DFT results

At the GGA-PBEsol level, InAl3SbAs3 in P3m1 (+2% biaxial strain in the (0001) plane, other dimensions held) (remark: doubtful: the gap is so narrow that the bands may be inverted) shows an electron effective mass of 0.06 electron masses.
At the rVV10 level, C4H5N3O2 in P1 shows a volume of 9.1 Å³ per atom. In experiments on it, the volume is 9.69 Å³/atom (105 K, diffraction).
According to GGA-PBEsol, thortveitite-type In2Ge2O7 (-1.2% biaxial strain in the (100) plane) has a volume of 12.9 Å³ per atom. In the lab, unstrained In2Ge2O7 (C2/m) shows a volume of 12.54 Å³/atom (diffraction).
At the r²SCAN level, Lu2Nb2O7 in Fd-3m, cubic shows a density of 8.165 g/cm³, a mean distance to the nearest neighbour of 2.095 Å, a lattice constant a of 10.18 Å and a mean distance from the Nb site to its 6 nearest neighbours of 2.054 Å.
At the PET-OMAD-S (machine-learned potential) level, Al4BAs5 in I-4m2, tetragonal shows a shear modulus (Hill average) of 42.32 GPa, a Young's modulus (Hill average) of 107.0 GPa, an elastic constant C11 of 137.6 GPa, an elastic constant C12 of 30.36 GPa, an elastic constant C13 of 54.91 GPa and an elastic constant C33 of 127.1 GPa.
At the PET-OMat-S (machine-learned potential) level, AuNa2AsS4 in Pmn2_1, orthorhombic shows a formation energy of -0.50 eV per atom.
According to GGA-PBEsol, CoPt7 in Fm-3m, cubic (+2% biaxial strain in the (001) plane, other dimensions held) has a mean distance to the nearest neighbour of 2.770 Å, a shortest distance from Pt to its first shell of neighbours of 2.770 Å and a longest distance from Pt to its first shell of neighbours of 2.797 Å.
According to PBEsol+DMFT, D019 WCo3 (+1.6% biaxial strain in the (10-10) plane, other dimensions held) has a largest lasting moment of a d shell in the paramagnet of 0.231 μB, a largest instantaneous moment of a d shell of 1.469 μB and a mass enhancement of the quasiparticles of 1.533.
According to GGA-PBEsol, Sc4CoCu3 in P4/mmm, tetragonal has a volume of 16.0 Å³ per atom.
According to HSE, Ni5CuAl4 in P4/mmm, tetragonal (remark: without LO-TO splitting) has a highest zone-center phonon of 363 cm⁻¹.
According to GGA-PBEsol, C4H7I2NSe2 in Cc (on the lattice of C4H7I2NS2) (remark: doubtful) has an electron effective mass of 3.90 electron masses.
According to r2SCAN+SOC, Sc8AsP3Te4 in R-3m, rhombohedral (on the lattice of Sc8AsP3Se4) has a density of states within about 0.4 eV of the Fermi level of 0.375 states/eV per atom.
At the rev-vdW-DF2 level, ScSbTe3 in Cmc2_1, orthorhombic shows a formation energy of -0.65 eV per atom.
At the MACE-MPA-0 (machine-learned potential) level, CuInS2 in Aem2, orthorhombic shows a bulk modulus of 59 GPa. When CuInS2 (chalcopyrite, I-42d) is measured, the bulk modulus is 71.1 GPa.
According to PET-OMat-S (machine-learned potential), Y5O7 in C2/m, monoclinic (+4.5% uniaxial strain along [010]) has an energy relative to the unstrained cell of 15.05 meV/atom and a uniaxial stress, positive in tension of 7.607 GPa.
According to GGA-PBEsol, SrAu2GeO4 in I222, orthorhombic (-2% uniaxial strain along [010]) has an energy relative to the unstrained cell of 2.197 meV/atom and a uniaxial stress, positive in tension of -2.078 GPa.
According to PET-OMat-S (machine-learned potential), K2SnBrI3 in I4mm has a lowest optical phonon at the zone centre (negative if imaginary) of -43.68 cm⁻¹.
At the LDA level, Al2B4N3As3 in Amm2, orthorhombic shows a hole mass (harmonic mean over directions) of 0.357 m_e.
At the r2SCAN+SOC level, VSn2PtS8 in P-3m1, trigonal (on the lattice of VSn2PtSe8) shows a density of states within about 0.4 eV of the Fermi level of 0.272 states/eV per atom, a largest spin moment on one atom of 1.585 μB and a largest orbital moment on one atom, in size of 0.027 μB.
At the TASK level, hexagonal SrNiO3 in P63/mmc (at 9 GPa) shows a calculated band gap of 1.68 eV.
According to MACE-MPA-0 (machine-learned potential), RePt2SSe5 in P3m1, trigonal (remark: doubtful: it includes the strain energy of another functional's geometry) has a formation energy of -0.21 eV per atom.
According to GGA-PBEsol, CdSnTe2 in P4/mmm, tetragonal has a volume of 28.9 Å³ per atom.
At the mBEEF level, NiAs-type AlAs in P6_3/mmc, hexagonal (-1% biaxial strain in the (0001) plane) shows a volume of 17.5 Å³ per atom. In the lab, unstrained AlAs (F-43m) shows a volume of 22.67 Å³/atom (diffraction).
At the rMS-RPBEl level, ZnCuSi2O6 in R3, rhombohedral (remark: doubtful: it includes the strain energy of another functional's geometry) shows a formation energy of -1.75 eV per atom.
According to GGA-PBEsol, In4Ga3AlAs8 in P-4m2, tetragonal (-1.5% uniaxial strain along [110]) has an energy relative to the unstrained cell of 1.074 meV/atom and a uniaxial stress, positive in tension of -0.850 GPa.
At the HSE level, ordered PbSe0.8Te0.2 in P3m1, trigonal (on the lattice of Hg5Se4Te) shows a calculated band gap of 0.00 eV.
At the PET-OMat-S (machine-learned potential) level, Y2Al3BN6 in R3, rhombohedral shows a shear modulus (Hill average) of 42.94 GPa, a Young's modulus (Hill average) of 116.0 GPa, an elastic constant C11 of 246.3 GPa, an elastic constant C12 of 106.6 GPa, an elastic constant C13 of 89.24 GPa and an elastic constant C33 of 146.8 GPa.
At the GFN1-xTB (tight binding) level, Nb2MoReSe8 in P3m1 (-3% biaxial strain in the (0001) plane, other dimensions held) (remark: doubtful: it relaxed to a cell whose proportions differ from the given one's by over 8%) shows a density of states within about 0.4 eV of the Fermi level of 0.757 states/eV per atom, an energy relative to the unstrained cell of 12.40 meV/atom and a mean in-plane stress, positive in tension of -3.783 GPa.
According to GGA-PBEsol, LuAlH6 in R-3m, rhombohedral has a formation energy of -0.28 eV per atom.
According to r²SCAN, La2Ni4ZnGa3 in P-4m2 (-2.4% uniaxial strain along [110]) has a density of states within about 0.2 eV of the Fermi level of 0.761 states/eV per atom and a uniaxial stress, positive in tension of -0.038 GPa.
At the EAM (force field) level, Au2Ag3 in R-3m, rhombohedral shows a shear modulus (Hill average) of 33.16 GPa, a Young's modulus (Hill average) of 91.24 GPa, an elastic constant C11 of 187.3 GPa, an elastic constant C12 of 106.2 GPa, an elastic constant C13 of 85.18 GPa and an elastic constant C33 of 177.7 GPa.
At the r²SCAN level, AuAgIn2 in P3m1, trigonal (at 1 GPa) (remark: doubtful: the cell's symmetry or starting geometry may have kept it from a lower structure) shows a lattice constant a of 3.176 Å, a lattice constant c of 9.585 Å, a density of 10.60 g/cm³, a mean distance to the nearest neighbour of 2.895 Å, a shortest distance from In to its first shell of neighbours of 2.911 Å and a longest distance from In to its first shell of neighbours of 3.346 Å.